Calculations on ordered Si<sub>0.5</sub>Ge<sub>0.5</sub> [Cm, #8] (+0.8% (001) biaxial strain) with HSE06@PBE yield a calculated band gap of 1.0 eV. In experiments on Si0.5Ge0.5 (alloy, amorphous), the optical gap is 1.45 eV (film, hydrogenated a-Si,Ge:H, about 50 at.% Ge, glow discharge, Tauc plot).

With DFT-r2SCAN, we obtain for SnZrPb<sub>2</sub>O<sub>6</sub> [P4/mmm, #123] a calculated band gap of 2.7 eV.

Calculations on AlInCo<sub>4</sub>Ru<sub>2</sub> [R-3m, #166] with WC yield a calculated band gap of 0.0 eV.

Calculations on GeSiS2Se2 [C2] (+1% uniaxial strain along [001]) with HSE06@PBE yield a calculated band gap of 2.6 eV.

Calculations on Zn<sub>2</sub>ScTe<sub>3</sub>F [P-6m2, #187] with DFT-r2SCAN yield a calculated band gap of 0.2 eV.

Calculations on BiTeCl [P6<sub>3</sub>mc, #186] (+1.6% (0001) biaxial strain) with DFT (LDA) yield a calculated band gap of 0.9 eV. In experiments on BiTeCl (P63mc), the band gap is 0.77 eV (an absorption edge that doping may raise slightly, at 5 K, by infrared transmission, on thin flakes).

With DFT-PBEsol, we obtain for ZnScInO<sub>4</sub> [R3m, #160] (+0.8% (11-20) biaxial strain) a calculated band gap of 1.7 eV.

With DFT-HSE06, we obtain for O8 Pb1 Sr1 Y4 [Amm2] (with the lattice vectors of SrPbLa4O8) a calculated band gap of 4.1 eV.

Calculations on SrZn2P2 [P-3m1] (+4.5% shear strain between [11-20] and [0001]) with HSE06@PBE yield a calculated band gap of 1.4 eV. Experiment gives unstrained SrZn2P2 (P-3m1) a band gap of 1.7 eV (powder, diffuse reflectance).

Calculations on ZnBaF<sub>4</sub> [Cmc2<sub>1</sub>, #36] with r²SCAN+rVV10 yield a calculated band gap of 5.4 eV.

With DFT (LDA), we obtain for an isolated sheet of BiSbSTe<sub>2</sub> (+1% in-plane biaxial strain) a calculated band gap of 0.6 eV.

With DFT-PBEsol, we obtain for SbTe [Fm-3m, #225] a calculated band gap of 0.0 eV.

With PBE+D3(BJ), we obtain for GaInAsSb [R3m, #160] (+3.6% (0001) biaxial strain) a calculated band gap of 0.0 eV.

Calculations on Cr<sub>3</sub>Si [Fm-3m, #225] with DFT-r2SCAN (remark: doubtful) yield a calculated band gap of 0.0 eV. Measurements on Cr3Si (A15, Pm-3n) find a band gap of 0 eV (metallic, no gap).

With DFT-r2SCAN, we obtain for zinc-blende GaSb [F-43m, #216] a calculated band gap of 0.4 eV. In the lab, it shows a band gap of 0.73 eV (zinc blende, 300 K, direct).

Calculations on zinc-blende BeSe [F-43m, #216] (+3% [110]/[001] shear strain) with r²SCANh yield a calculated band gap of 3.5 eV. In experiments on unstrained BeSe (F-43m), the band gap is 4.0 eV.